Computed values

Formula	Symmetry	System	Method	Remark	Ionization potential [eV]	experimental value
(11-20) GeSi5 surface	P3m1	3.9 Å film, hydrogen-capped	HSEsol	-	5.56	-
gallium selenide	-	nanosheet	PBEsol	-	5.53	-
Ge2SSe	P21/m	sheet, 3 layers	LDA	-	4.93	Ge2SSe (alloy, Pnma): ionisation energy 5.6 eV (XPS)
(11-20) TiSiC2 surface	P3m1	8.1 Å film	PBEsol	-	4.38	-
(11-20) InGaAsSb surface	R3m	4.4 Å film	PBE	-	4.98	-
(010) Ga3AlN3P surface	Cm	6.7 Å film	r²SCAN+rVV10	-	5.57	-
(11-20) MgHg2STe2 surface	P3m1	4.5 Å film	r²SCAN	-	5.71	-
cadmium zinc oxide CdZnO2	P3m1	(11-20) surface plane, 6.8 Å film	PBEsol	-	5.86	-
(10-10) hexagonal-diamond germanium surface	-	6.9 Å film, hydrogen-capped	HSE06	-	4.87	-
tungsten disulfide	-	nanosheet	HSE06@PBE	-	5.94	-
zinc-blende SiGe	F-43m	(110) surface, 4.0 Å film, hydrogen-capped	HSE06	-	5.52	-
(001) GeSiO4 surface	C2	6.3 Å film	PBE	-	8.04	-
wurtzite ZnTe	P63mc	(11-20) surface, 12.8 Å film	HSE06@PBE	-	5.68	ZnTe (cubic): ionisation energy 5.76 eV (298 K, photoelectric threshold)
scandium gallium nitride ScGaN2	P3m1	(11-20) surface plane, 10.2 Å film	SCAN	-	4.53	-
(11-20) CuPt-ordered InGaSb2 surface	-	8.9 Å film	PBEsol	-	4.59	-
Sn2S3Se	Pmc21	nanosheet, 2 layers	PBE+D3(BJ)	doubtful	6.44	-
(001) lithium aluminate surface	P41212	4.7 Å film	PW91	-	6.17	-
SnGeS3	P21/c	sheet, 2 layers	HSE06	-	5.97	-
Mg2SSe	P4/mmm	(110) surface, 10.6 Å film	r²SCAN+rVV10	-	5.77	-
(11-20) Al5P2As3 surface	R3m	7.9 Å film	r²SCAN	-	5.78	-
Hf2S3Se	Cm	nanosheet, 3 layers	rVV10	-	6.12	-
SnSSe	-	neutral missing sulfur atom (v_S) in a sheet, 36-atom cell	HSE06@PBE	doubtful	5.94	-
(010) Ga3AlP3As surface	Cm	9.8 Å film	LDA	-	5.52	-
magnesium tin oxide MgSnO2	P21/m	(010) surface plane, 5.3 Å film	HSE06+D3(BJ)	-	5.04	-